formula  space group  system  theory  result  observed
rhombohedral SrGe(BO3)2  R-3  -  HSE06 hybrid DFT  theoretical energy band gap 6.50 eV  -
triclinic Y13Mg2  P-1  -  r2SCAN meta-GGA  D(EF) 0.82 per eV per atom  -
hexagonal HfTi3In3  P63/m  -  r2SCAN meta-GGA  volume 19.8 Å^3/atom  -
trigonal K2PdC2  P-3m1  -  HSE06 hybrid DFT  theoretical minimum direct energy gap 2.30 eV; theoretical SOC-corrected band gap 2.19 eV  smallest direct gap = 2.55 eV (powder, diffuse reflectance), optical gap = 2.55 eV (at the absorption edge's inflection point, at an unstated temperature, by diffuse reflectance, on a powder)
tetragonal MnSnGeO6  P42nm  -  HSE06 hybrid DFT  max. abs. magnetic moment per Mn atom (within atomic spheres) 2.66 Bohr magnetons  -
tetragonal Rb2BaP4O12  I-4  -  HSE06 hybrid DFT  theoretical minimum direct energy gap 7.41 eV; theoretical SOC-corrected band gap 7.40 eV  -
tetragonal IrPt4Cu3  I4/mmm  193Ir Mössbauer spectroscopy  r2SCAN meta-GGA  Ir isomer shift δ (vs. Ir metal) -0.38 mm/s  -
Ca2Pd3ZnSn4  P-4m2  -  r2SCAN meta-GGA  volume 22.3 Å^3/atom  -
triclinic C6H4O2NCl  P-1  -  r2SCAN+rVV10 shifted to the HSE06 gap  refractive index n at 30° from [100] (λ = 589 nm) 1.51; refractive index at 589 nm in a direction 53° from the b axis 1.89; RI at 589 nm (39° from the c axis) 2.12  -
tetragonal NiRu4Ir5  P4/mmm  -  r2SCAN meta-GGA  formation energy per atom -0.02 eV/atom  -
tetragonal Mg4ZrAu5  P4/mmm  -  r2SCAN meta-GGA  plasma energy 6.55 eV; rms electron group velocity at EF 9.51 ×10⁵ m/s; ρ0 × λ 11.3 ×10⁻¹⁶ Ω m²; smallest intraband plasma frequency 5.43 eV; maximum plasma frequency 7.04 eV; product of bulk resistivity and mean free path (ρ0λ) along the optimal axis 9.75 ×10⁻¹⁶ Ω m²  -
tetragonal Cs2NiBr5  I4mm  -  r2SCAN+U+rVV10  mean atoms-in-molecules (AIM) charge on Cs 0.85 e; mean atoms-in-molecules (AIM) charge on Ni 0.94 e; mean atoms-in-molecules (AIM) charge on Br -0.53 e  -
tetragonal SmCuGa3  I4mm  -  r2SCAN meta-GGA  elastic constant C11 150 GPa; elastic constant C12 46.1 GPa; elastic constant C13 78.5 GPa; elastic constant C33 138 GPa; elastic constant C44 57.8 GPa; elastic constant C66 58.0 GPa  -
triclinic C30H32N2  P-1  -  r2SCAN+rVV10  electron effective mass 4.40 m₀  -
CeMgPdSi2  I-4m2  -  r2SCAN meta-GGA  net magnetization 0.00 μB per atom  -
rhombohedral CaTiAs2  R-3m  -  r2SCAN meta-GGA  mean atoms-in-molecules (AIM) charge on Ca 1.39 e; mean atoms-in-molecules (AIM) charge on Ti 1.57 e; mean atoms-in-molecules (AIM) charge on As -1.48 e  -